We ran PBEsol on Al substituting for Ni (next to 8 Ni and 4 Si) in Ni6GeSi (space group P4/mmm) (8.33% Al) and found that its lattice constant a is 3.567 Å, its lattice constant c is 6.852 Å, its mean distance from the doped site to its 12 nearest neighbours is 2.465 Å and its change in volume per atom is 2.326 %. We ran r2SCAN0 on Mg8Zn4O11Cl (space group P3m1) (remark: doubtful) and found that its largest spin moment on one atom is 0.068 μB. We ran r2SCAN on C substituting for N (next to 1 Nb and 1 Ta) in Ta3NbN4O4 (space group Cm) (25% C) and found that its lattice constant a is 13.40 Å, its lattice constant b is 3.855 Å, its lattice constant c is 6.768 Å, its mean distance from the doped site to its 2 nearest neighbours is 2.013 Å and its change in volume per atom is 2.397 %. When an As-on-S substitution (As_S) in In2Ga2SSe3 (space group P3m1) (substitution level 1/4) is calculated with revPBE+D3 (remark: doubtful), the net spin moment of the cell is 0.334 μB and the largest spin moment on one atom is 0.031 μB. When a neutral Rb monovacancy (V_Rb) in cubic perovskite rubidium magnesium trifluoride (40-atom cell, chemical potentials of the pure elements) is calculated with PBEsol (remark: doubtful), the formation energy is 6.59 eV. We ran r2SCAN on Pt9AuHg2P2 (space group Cm) (two solute atoms near each other) and found that its shortest distance between the two Au atoms is 2.901 Å. We ran HSE06 on ordered Mg0.5Zn0.5Se(10-10) surface (space group P63mc) (3.6 Å thick film) and found that its ionization energy is 6.64 eV. When Ag3CuSn2(010) surface (space group Immm) (4.2 Å thick film) is calculated with PET-OMat-S (machine-learned potential), the surface energy is 0.65 J/m2. We ran LDA on the (110) surface of Ta2MoCo (space group Fm-3m) (4.5 Å film) (remark: doubtful: it includes the strain energy of another functional's geometry) and found that its surface energy is 2.90 J/m2. We ran PBE on the (10-10) surface of wurtzite ZnSe (space group P63mc) (3.5 Å film) and found that its mean distance to the nearest neighbour is 2.402 Å, its distance between the film's outermost nuclei is 1.685 Å and its shortest distance between two atoms is 2.402 Å. We ran r2SCAN on an Y-on-Zr substitution (Y_Zr) in HfTiZr2O8 (space group C222) (substitution level 1/6) and found that its net spin moment of the cell is 1 μB and its largest spin moment on one atom is 0.592 μB. When the (110) surface of zinc-blende GaN (space group F-43m) (6.4 Å film) is calculated with PBE+D3(BJ) (remark: doubtful: it includes the strain energy of another functional's geometry), the surface energy is 2.03 J/m2. When L12 La3In (space group Pm-3m) is calculated with r2SCAN, the density of states within about 0.2 eV of the Fermi level is 1.382 states/eV per atom. We ran PBEsol on Ta3Cu (space group Pm-3m) and found that its density of states within about 0.2 eV of the Fermi level is 1.160 states/eV per atom and its mean Fermi velocity is 3.829 10⁵ m/s. When tungsten(IV) sulfide (space group P63/mmc) is calculated with LDA, the volume is 16.9 Å³/atom. Experiment gives it a volume of 17.68 Å³/atom (diffraction). When disilicon carbide (space group Pm) is calculated with WC (remark: doubtful: it includes the strain energy of another functional's geometry), the formation energy is 0.40 eV/atom.